Simulation summary

Task: estimate the GGA-PBEsol result for orthorhombic InLiSe2 (Pna2_1) (-1% (010) biaxial strain).
Answer: average volume per atom 26 Å³ per atom

Task: estimate the LDA result for trigonal Al3NPAs (P3m1) (-1% (0001) biaxial strain).
Answer: average volume per atom 17 Å³ per atom

Q: What does SevenNet-l3i5 (machine-learned potential) give for orthorhombic Pd4GeSi (Pmc2_1)?
A: The average volume per atom is 15 Å³ per atom.

Task: estimate the PBE+D3(BJ) result for 2H-GaCuO2 (P6_3/mmc).
Answer: average volume per atom 11 Å³ per atom
When GaCuO2 (R-3m) is measured, the volume is 11.32 Å³/atom (diffraction).